Calculated properties

r2SCAN gives a phosphorus dopant on a selenium site in Cu₂HfS₂Se [#2] (1 in every 4 substituted) a lattice constant a of 3.746 Å, a b of 6.682 Å, a c-axis length of 9.574 Å, an avg. dopant–NN distance (6 neighbors) of 2.529 Å and a volume change per atom of -2.111 %.

r2SCAN predicts that Al₅PtRh₄ [#123] has a lattice constant a of 2.951 Å and a c-axis length of 15.46 Å.

r2SCAN predicts that a silicon dopant on a gallium site (4-fold site) in inverse spinel CuGa₂O₄ [#74] (1 in every 8 substituted) has a lattice constant a of 5.640 Å, a b of 5.813 Å, a c-axis length of 8.603 Å, an avg. dopant–NN distance (4 neighbors) of 1.667 Å and a volume change per atom of -1.346 %.

r2SCAN gives a zinc dopant on an iridium site in B2 AlIr [#221] (1 in every 16 substituted) a lattice constant a of 2.996 Å, an avg. dopant–NN distance (8 neighbors) of 2.597 Å and a volume change per atom of 0.263 %.

When HfS3Sr (Pnma) is measured, a = 7.05, b = 9.72, c = 6.72 Å (quoted experimental cell, on the paper's own axes). HSE06 gives perovskite HfS₃Sr [#62] a lattice constant a of 7.082 Å, a b of 9.746 Å, a c-axis length of 6.744 Å, a mass per unit volume of 5.170 g cm⁻³, a mean NN distance of 2.617 Å and a shortest interatomic contact of 2.522 Å.

r2SCAN+D3(BJ) gives Ti3S4Se2 [P3m1] a lattice constant a of 3.442 Å and a c-axis length of 17.50 Å.

r2SCAN gives a silicon dopant on a gallium site (site 3 of 3) in Al₂Ga₃In₂N₇ [#8] (16.7% Si doping) a lattice constant a of 10.76 Å, a b of 3.231 Å, a c-axis length of 9.778 Å, an avg. dopant–NN distance (4 neighbors) of 1.791 Å and a volume change per atom of -0.606 %.

HSE06 gives AuGaSe2 [P42/m] a lattice constant a of 6.527 Å, a c-axis length of 6.396 Å, a mass per unit volume of 5.175 g cm⁻³, a mean NN distance of 2.430 Å and a shortest interatomic contact of 2.425 Å.

r2SCAN predicts that CuInY [#157] (remark: doubtful: the k-mesh, or the interpolation on it, may be too coarse) has a lattice constant a of 7.502 Å and a c-axis length of 3.862 Å.

PBEsol predicts that CsLiHgF6 [P312] has a lattice constant a of 5.455 Å, a c-axis length of 6.487 Å, a mass per unit volume of 4.513 g cm⁻³, a mean NN distance of 2.146 Å and a shortest interatomic contact of 2.042 Å.

r2SCAN gives MoNi₄ [#12] a lattice constant a of 4.447 Å, a b of 2.563 Å, a c-axis length of 10.41 Å, a mass per unit volume of 9.356 g cm⁻³, a mean NN distance of 2.480 Å and an average nearest-neighbor distance around Mo (CN = 12) of 2.607 Å.

r2SCAN predicts that Hg2ZnSTe2 [Cm] has a lattice constant a of 14.61 Å, a b of 4.373 Å, a c-axis length of 12.43 Å and a lattice parameter β (conventional cell) of 115.7 °.

r2SCAN predicts that Cd substituting for In (site 4 of 6) in In2PSb [Pm] (1 in 12) has a lattice constant a of 6.323 Å, a b of 4.296 Å, a c-axis length of 13.25 Å, an avg. dopant–NN distance (4 neighbors) of 2.702 Å and a volume change per atom of -0.506 %.

When BaAu2Sn2 (P4/nmm) is measured, a = 4.793, c = 11.213 Å (273 K, diffraction). r2SCAN predicts that BaAu2Sn2 [P4/nmm] has a lattice constant a of 4.839 Å, a c-axis length of 11.26 Å, a mass per unit volume of 9.688 g cm⁻³, a mean NN distance of 2.954 Å and a shortest interatomic contact of 2.747 Å.

r2SCAN gives WPt5Zn4 [P4/mmm] a lattice constant a of 2.809 Å, a c-axis length of 18.27 Å, a mass per unit volume of 16.38 g cm⁻³, a mean NN distance of 2.689 Å and a shortest interatomic contact of 2.665 Å.

r2SCAN gives PdCuIn4 [P4/mmm] a lattice constant a of 4.507 Å, a c-axis length of 6.297 Å, a mass per unit volume of 8.170 g cm⁻³, a mean NN distance of 2.739 Å and an average nearest-neighbor distance around Cu (CN = 8) of 2.734 Å.

r2SCAN predicts that a phosphorus dopant on a sulfur site (next to 2 Hg and 4 Mg) in HgMg₃S₄ [#65] (1 in every 16 substituted) has a lattice constant a of 7.445 Å, a b of 10.81 Å, a c-axis length of 3.734 Å, an avg. dopant–NN distance (6 neighbors) of 2.655 Å and a volume change per atom of 0.674 %.

PBEsol gives AsSeY [#62] a lattice constant a of 17.30 Å, a b of 3.858 Å, a c-axis length of 3.881 Å, a mass per unit volume of 6.225 g cm⁻³, a mean NN distance of 2.760 Å and a shortest interatomic contact of 2.565 Å.

r2SCAN predicts that a chlorine dopant on a selenium site (site 2 of 3) in Cd₇Se₆Te [#119] (1 in every 12 substituted) has a lattice constant a of 4.411 Å, a c-axis length of 43.38 Å, an avg. dopant–NN distance (4 neighbors) of 2.799 Å and a volume change per atom of 1.490 %.

r2SCAN predicts that GaIn₃Zr₁₂ [#123] has a lattice constant a of 4.437 Å and a c-axis length of 17.72 Å.

r2SCAN gives Sb substituting for Te (next to 4 Tl and 2 Zr) in Tl4ZrTe4 [C2/m] (1 in 12) a lattice constant a of 15.30 Å, a b of 4.357 Å, a c-axis length of 10.73 Å, an avg. dopant–NN distance (6 neighbors) of 3.147 Å and a volume change per atom of -1.305 %.

r2SCAN gives PPt₃Sr [#12] a lattice constant a of 8.256 Å, a b of 8.252 Å and a c-axis length of 5.413 Å.

r2SCAN gives an indium dopant on a copper site in 2H delafossite AlCuO₂ (1 in every 8 substituted) a lattice constant a of 2.847 Å, a c-axis length of 11.58 Å, an avg. dopant–NN distance (2 neighbors) of 2.159 Å and a volume change per atom of 2.666 %.

PBEsol predicts that a zinc dopant on an aluminum site in inverse perovskite AlCCe₃ (1 in every 8 substituted) has a lattice constant a of 4.851 Å, an avg. dopant–NN distance (12 neighbors) of 3.435 Å and a volume change per atom of -0.182 %.

r2SCAN predicts that a tungsten dopant on a lutetium site in zircon LuO₄V (25% W doping) has a lattice constant a of 6.914 Å, a c-axis length of 6.191 Å, an avg. dopant–NN distance (8 neighbors) of 2.115 Å and a volume change per atom of -3.262 %.

When Bi2Se3O10 (C2/c) is measured, b = 7.438 Å (single crystal, 173 K, single-crystal X-ray diffraction, on the paper's own axes). r2SCAN predicts that Bi2Se3O10 [C2/c] has a lattice constant a of 16.00 Å, a b of 7.569 Å, a c-axis length of 8.091 Å and a lattice parameter β (conventional cell) of 113.0 °.

r2SCAN gives a tungsten dopant on a scandium site (next to 3 Si and 3 Te) in Sc₈SeSi₃Te₄ [#166] (1 in every 16 substituted) a lattice constant a of 7.939 Å, a c-axis length of 19.96 Å, an avg. dopant–NN distance (6 neighbors) of 2.767 Å and a volume change per atom of -1.539 %.

r2SCAN predicts that C substituting for N (next to 4 In) in In4GaN5 [I-4] (1 in 15) has a lattice constant a of 7.772 Å, a c-axis length of 4.886 Å, an avg. dopant–NN distance (4 neighbors) of 2.168 Å and a volume change per atom of 0.703 %.

r2SCAN gives CaHK₃O₈P₂ [#12] a lattice constant a of 9.878 Å, a b of 5.726 Å and a c-axis length of 7.395 Å.

r2SCAN predicts that Cd₃Te₈Zn₅ [#25] has a lattice constant a of 4.427 Å, a b of 8.869 Å and a c-axis length of 12.62 Å.

r2SCAN gives a carbon dopant on an arsenic site (site 1 of 2) in AsNb₄P₃ [#8] (1 in every 4 substituted) a lattice constant a of 15.22 Å, a b of 3.346 Å, a c-axis length of 11.94 Å, an avg. dopant–NN distance (6 neighbors) of 2.407 Å and a volume change per atom of -2.207 %.

r2SCAN gives a cadmium dopant on a mercury site in Ag₂HgSnTe₄ [#121] (1 in every 4 substituted) a lattice constant a of 6.513 Å, a c-axis length of 12.86 Å, an avg. dopant–NN distance (4 neighbors) of 2.873 Å and a volume change per atom of -0.043 %.